Calculated properties

r2SCAN meta-GGA run on In2GaAs2Sb in I-4m2, Cd substituting for In, 1 in 10 finished: lattice constant a = 4.277 Å, lattice constant c = 18.67 Å, mean distance from the doped site to its 4 nearest neighbours = 2.703 Å, change in volume per atom = -0.508 %
r2SCAN meta-GGA run on NiY₂N₂ in I4/mmm finished: lattice constant a = 3.448 Å, lattice constant c = 12.00 Å
GGA-PBEsol run on Sn₅Ag in Fmmm, Ag-site Cu (CuAg), site fraction 1/4 finished: lattice constant a = 9.398 Å, lattice constant b = 9.400 Å, lattice constant c = 13.89 Å, mean distance from the doped site to its 8 nearest neighbours = 2.795 Å, change in volume per atom = -0.805 %
HSE06 hybrid DFT run on CdZn4S3Te2 in Imm2 finished: lattice constant a = 4.088 Å, lattice constant b = 4.123 Å, lattice constant c = 28.97 Å, density = 4.934 g/cm³, mean distance to the nearest neighbour = 2.459 Å, shortest distance between two atoms = 2.395 Å
r2SCAN meta-GGA run on AgSc₅S₈ in I4̄m2, S-site P (PS) (next to 4 Sc), site fraction 1/16 finished: lattice constant a = 7.564 Å, lattice constant c = 10.82 Å, mean distance from the doped site to its 4 nearest neighbours = 2.629 Å, change in volume per atom = 0.259 %
r2SCAN meta-GGA run on Bi₂O₂Te (bismuth oxytelluride) in I4/mmm finished: lattice constant a = 3.989 Å, lattice constant c = 12.79 Å; vs experiment: a = 3.98, c = 12.7 Å (tetragonal layered)
r2SCAN+rVV10 run on Ge₂As₂Te₅ in P3̄m1 finished: lattice constant a = 4.113 Å, lattice constant c = 16.83 Å; vs experiment: a = 4.084, c = 17.01 Å (trigonal)
r2SCAN meta-GGA run on Ba2AgAuO4 in P4/mmm finished: lattice constant a = 4.018 Å, lattice constant c = 9.099 Å, density = 7.275 g/cm³, mean distance to the nearest neighbour = 2.205 Å, mean distance from Ag to its 4 nearest neighbours = 2.009 Å
r2SCAN meta-GGA run on CrZnLa₂O₆ in R3̄, Zn-site Al (AlZn), site fraction 1/4 finished: lattice constant a = 5.533 Å, lattice constant c = 13.31 Å, mean distance from the doped site to its 6 nearest neighbours = 1.924 Å, change in volume per atom = -1.102 %
r2SCAN meta-GGA run on GaZn₂CuS₄ in I4̄2m, S-site Br (BrS), 6.25% Br substitution finished: lattice constant a = 5.389 Å, lattice constant c = 10.79 Å, mean distance from the doped site to its 4 nearest neighbours = 2.623 Å, change in volume per atom = 2.681 %
r2SCAN meta-GGA run on PtS (platinous sulfide) in P4₂/mmc, Pt-site Bi (BiPt), site fraction 1/16 finished: lattice constant a = 3.536 Å, lattice constant c = 6.175 Å, mean distance from the doped site to its 4 nearest neighbours = 2.681 Å, change in volume per atom = 3.335 %
HSE06+D3 run on Te₂O₃F₂ in P1̄, O-site Se (SeO) (site 3 of 3), site fraction 1/12 finished: lattice constant a = 5.716 Å, lattice constant b = 6.217 Å, lattice constant c = 7.080 Å, mean distance from the doped site to its 2 nearest neighbours = 2.575 Å, change in volume per atom = 10.51 %
r2SCAN meta-GGA run on rutile TiO2 in P42/mnm finished: lattice constant a = 4.597 Å, lattice constant c = 2.954 Å; vs experiment: a = 4.592 Å (rutile, ceramic, XRD)
r2SCAN meta-GGA run on Ga₂Mg₃Si₃N₈ in P4̄, Ga-site Al (AlGa) (site 1 of 2), site fraction 1/4 finished: lattice constant a = 4.506 Å, lattice constant c = 8.452 Å, mean distance from the doped site to its 4 nearest neighbours = 1.885 Å, change in volume per atom = -0.561 %
rVV10 run on HgCN₂ (mercuric cyanamide) in P2₁/c finished: lattice constant a = 5.533 Å, lattice constant b = 7.096 Å, lattice constant c = 6.874 Å; vs experiment: a = 5.552 Å (diffraction by Liu et al., on the paper's own axes)
r2SCAN meta-GGA run on IrTa in Pmma, Ir-site Pb (PbIr) (site 2 of 2), site fraction 1/12 finished: lattice constant a = 13.86 Å, lattice constant b = 2.864 Å, lattice constant c = 4.885 Å, mean distance from the doped site to its 12 nearest neighbours = 2.883 Å, change in volume per atom = 1.924 %